| formula | symmetry | system | observed | theory | remark | result |
|---|---|---|---|---|---|---|
| Ga₄Al₃BN₄As₄ | P3m1, #156 | Se incorporated on the As sublattice (Se_As) (next to 3 Al and 1 Ga), substitution level 1/8 | - | revPBE | doubtful: it includes the strain energy of another functional's geometry | substitutional energy -0.76 eV |
| ordered GaSe₀.₂₅S₀.₇₅ | P3m1, #156 | neutral Ga on the Se site (Ga_Se), biaxially strained by -0.8% in the (0001) plane, cell of 32 atoms | - | TASK | doubtful | net spin magnetic moment per cell 0.124 μB; maximum site-projected spin moment 0.010 μB |
| Ti2CN | R-3m | (11-20) surface, 4.5 Å film | - | DFT (LDA) | - | surface energy 3.89 J m-2 |
| MgNiH₂ | P4/mmm, #123 | neutral missing Ni atom (V_Ni), 32-atom supercell, +1% in-plane biaxial strain, (001)-oriented in the ordered crystal's frame, pure-element reservoirs | - | vdW-DF-cx | doubtful: it includes the strain energy of another functional's geometry | ΔE_f 0.23 eV |
| Fe₂NiC | Cc, #9 | - | - | DFT-r2SCAN | doubtful: it includes the strain energy of another functional's geometry | excess enthalpy over a mechanical mixture of R-3c Ni₃C and R-3c Fe₃C 47.77 meV atom⁻¹ |
| zinc blende aluminium nitride | - | neutral N self-interstitial (Nᵢ), 54 atoms/cell | - | DFT-PBE | - | maximum host-atom displacement Δr_max 0.562 Å |
| ZnSnBi₂ | R3m, #160 | (11-20) slab, 6.9-Å-thick slab | - | DFT-PBEsol | - | mean nearest-neighbour (NN) spacing 2.780 Å; slab thickness between the outermost nuclei 5.166 Å; min. internuclear distance 2.688 Å |
| ordered Hf₀.₈Zr₀.₂N | Immm, #71 | O incorporated on the N sublattice (O_N) (site 3 of 3), doped with 10% oxygen | - | DFT-r2SCAN | - | mean density of states in a window of roughly ±0.4 eV centred on E_F 0.302 states/eV per atom |
| BN (boron nitride) | Fmm2, #42 | atomically thin sheet, number of layers: 2 | - | LAK | - | ionization potential 5.98 eV |
| Nb₂CN | Imm2, #44 | (100) slab, 4.5-Å-thick slab | - | DFT-PBEsol | - | mean density of states in a window of roughly ±0.2 eV centred on E_F 0.727 states/eV per atom |
| ordered Hf₀.₂Zr₀.₈N | Immm, #71 | (010) slab, 4.5-Å-thick slab | - | DFT-PBEsol | - | surface energy 1.66 J m-2 |
| Ga₂AlAsSb₂ | P3m1, #156 | (11-20) slab, 8.5-Å-thick slab | - | DFT-PBEsol | - | ionization potential 4.78 eV |
| Ba2ZrRuO6 | P4/mmm | - | - | DFT-PBEsol | doubtful | magnetic moment 0.20 Bohr magnetons per atom |
| 3R-MoSe2 | R3m | - | - | MACE-MPA-0+D3(BJ) (machine-learned potential) | - | atomic volume 20.2 A^3/atom |
| RbNaHI | P4mm, #99 | (110) slab, 6.1-Å-thick slab | - | AM05 | - | theoretical E_g (direct) 3.634 eV |
| Ag₅Pb₂O₆ | P-31m, #162 | In incorporated on the Pb sublattice (In_Pb), substitution level 1/4 | - | DFT-PBE | - | mean density of states in a window of roughly ±0.4 eV centred on E_F 0.070 states/eV per atom |
| Sb₂Te₃ (diantimony tritelluride) | R-3m, #166 | atomically thin sheet, 1 ML | - | RPBE+D3 | - | ionization potential 4.81 eV |
| beta-trisilicon tetranitride | - | - | Si3N4 (amorphous): band gap 5.0 eV (298 K) | DFT-HSE06 | - | theoretical energy band gap 5.78 eV |
| CdZnSSe | Pmm2 | - | Cd0.5Zn0.5S0.5Se0.5 (wurtzite, P63mc): band gap 2.43 eV (film, 300 K, optical transmission) | DFT-PBEsol | - | theoretical energy band gap 0.79 eV |
| Ge₂SiN₄ | I-42d, #122 | neutral missing Si atom (V_Si), 28-atom host supercell, chemical potentials taken from the elemental phases | - | PET-OMat-S (machine-learned potential) | - | ΔE_f 10.09 eV |
| ordered Ta₀.₅Nb₁.₅O₅ | Pm, #6 | - | - | DFT-PBEsol | doubtful: it includes the strain energy of another functional's geometry | excess enthalpy over a mechanical mixture of Pbam Ta₂O₅ and Pbam Nb₂O₅ 0.573 meV atom⁻¹ |
| TiSiO₄ (titanium orthosilicate) | Cmmm, #65 | (010) slab, 9.5-Å-thick slab | - | DFT-PBE | - | ionization potential 7.35 eV |
| TlBiTe₂ (thallium bismuth ditelluride) | R-3m, #166 | - | - | DFT-r2SCAN | - | formation energy -0.36 eV per atom |
| InSbSeSTe | - | sheet | - | HSEsol | doubtful | ionization potential 6.18 eV |